First-principles data

KNb2O5 (Cmmm) by r2SCAN, for the best-conducting or the mean polarisation -> lowest plasmon energy (best-conducting or mean polarization) 1.97 eV
BiPoI (P-3m1) by HSE06 with spin-orbit coupling -> SOC-included electronic gap at the HSE06 level 0.00 eV, E_inv (HSE06, negative for inverted bands) -0.29 eV, topological gap (HSE06) 0.00 eV
YAlAc2O6 (Fm-3m) by r2SCAN meta-GGA -> clamped-ion dielectric permittivity ε(∞) 4.40, min. optical phonon freq. (Γ point) -192 cm-1, highest Γ-point phonon frequency including LO–TO splitting 774 cm-1
La5NS4 (R-3m) by r2SCAN meta-GGA -> resistivity ρ at 300 K 28 μΩ·cm
Nb2In7C (R-3m), wavelength: 633, thickness: 10 by DFT (PBEsol) -> CIE 1976 colour parameter b* 1, C* value in CIELAB colour space 1, fraction of incident solar radiation absorbed by a flat surface 22 %, T_vis (daylight, 10 nm thick film) 13 %, hyperbolic bandwidth 0.00 eV, variation of reflectance R with polarisation at 633 nm 1 points
GeTe (Pmc21) by r2SCAN+rVV10 with independent particles and r2SCAN+rVV10's gap, where absorption reaches 1 per μm (remark: by direct transitions alone, 0.19 eV above the indirect gap) -> photon energy at α = 1 × 10⁴ cm⁻¹ 0.56 eV
SrLu2S4 (Pnma) by r2SCAN meta-GGA -> D_calc 5.72 g cm⁻³, formation energy with respect to competing phases -49 meV/atom, crystal binding energy relative to isolated atoms 5.60 eV atom⁻¹; vs experiment: density 5.84 g/cm³ (CaFe2O4 type, X-ray density)
Ti5Pb3O (P63/mcm) by r2SCAN meta-GGA -> net spin moment 0.0 μB/atom
MgBe2Si2 (I4/mmm) by r2SCAN meta-GGA -> net spin moment 0.0 μB/atom
CuAlSi2As4 (I-4) by r2SCAN with spin-orbit coupling -> r2SCAN spin splitting at the conduction band minimum 0.000 meV, αR (CBM, r2SCAN) 0.03 eV Å, ΔE_valley (VBM, r2SCAN) 0.000 meV
V-phase Nb4Ni4Si7 by r2SCAN meta-GGA -> B0 211 GPa
YB2C2 (Pbcn) by PBEsol, Reuss's bound at 300 K -> PBEsol Reuss bulk modulus KR at room temperature 164.7 GPa; vs experiment: YB2C2 (P4/mbm): bulk modulus 116 GPa (polycrystal)
NaSb (Cmcm) by r2SCAN+rVV10 -> D_calc 4.07 g cm⁻³, formation energy with respect to competing phases 47 meV/atom, crystal binding energy relative to isolated atoms 2.35 eV atom⁻¹, D(EF) 0.23 per eV per atom; vs experiment: NaSb (monoclinic, P21/c): density 4.03 g/cm³ (calculated from crystal structure)
FrUTaO6 (P21) by r2SCAN meta-GGA -> ΔHf -3.1 eV atom⁻¹
TlInSe2 (I4/mcm) by a calculation of effective masses (r2SCAN on HSE06+D3's structure, without spin-orbit coupling) -> lowest hole effective mass in any crystal direction 0.31 mₑ, hole effective mass in the heaviest direction 1.40 mₑ, separation ΔE between the top valence band and the next lower band at the hole band edge 1.19 eV, minimum interband spacing to the next-higher band over near-edge electron states 1.43 eV, closest approach in energy of the top valence band to the next lower band around the VBM 1.14 eV, direction-averaged effective mass of electrons or holes, whichever is heavier (r2SCAN) 0.44 mₑ
Ra2MgCl6 (Fm-3m) by r2SCAN+rVV10 -> ΔHf -2.7 eV atom⁻¹
Ba2PtS3 (Immm) by HSE06 hybrid DFT -> theoretical Eg 0.2 eV
Ni5SiB2 (I4/mcm) by r2SCAN meta-GGA -> net spin moment 0.0 μB/atom
Ba2PbBrCl5 (Cm) by r2SCAN meta-GGA -> net spin moment 0.0 μB/atom
NiSiS (Pca21) by r2SCAN meta-GGA -> clamped-ion dielectric permittivity ε(∞) 19.16, lowest optical phonon frequency 165 cm-1, highest Γ-point phonon frequency including LO–TO splitting 474 cm-1, highest principal index of refraction 4.40, mean Born effective charge Z* of nickel -2.44 e
orthorhombic ZnSiN2 by DD-r2SCANH with spin-orbit coupling -> bandgap difference (lowest direct − fundamental, DD-r2SCANH) 0.31 eV
La2GeF2 (P-3m1) by r2SCAN+rVV10 -> V/N 22 Å³/atom
ordered Hg1.25Cd0.75Se (P3m1) by the learned potential PET-MAD, at its own relaxed structure and not DFT's -> V0 (MLIP-relaxed structure) 28.85 Å³/atom, E_f (MLIP energies, MLIP-relaxed geometries) -0.378 eV atom⁻¹, MLIP energy above competing phases (MLIP-relaxed structures) 48 meV/atom
B11 ZrAg by r2SCAN meta-GGA -> phonon-limited electrical resistivity at room temperature in the lowest-resistivity direction 15.38 μΩ·cm
CuZnTeI (R3m) by HSE06 hybrid DFT -> theoretical Eg 2.3 eV
ordered Hg0.5Cd0.5Br2 (I-4) by HSE06+D3 -> net spin moment 0.0 μB/atom
Zn3TeO6 (R3) by HSE06 hybrid DFT -> theoretical lowest direct bandgap 3.29 eV
Bi2GaReO8 (Pm) by HSE06 hybrid DFT -> theoretical Eg 3.3 eV
SrCaSi (P-62m) by r2SCAN meta-GGA -> D_calc 2.84 g cm⁻³, formation energy with respect to competing phases 41 meV/atom, crystal binding energy relative to isolated atoms 3.35 eV atom⁻¹
Sr3PbS4 (I4/mmm) by DD-RSH-CAM with spin-orbit coupling -> theoretical difference between the lowest direct and fundamental band gaps (E_dir − Eg) in DD-RSH-CAM 0.00 eV
NaLiGa2Te4 (C2) by r2SCAN+rVV10 -> net spin moment 0.0 μB/atom
NiPtTe2 (R3m) by r2SCAN+rVV10 -> V/N 21 Å³/atom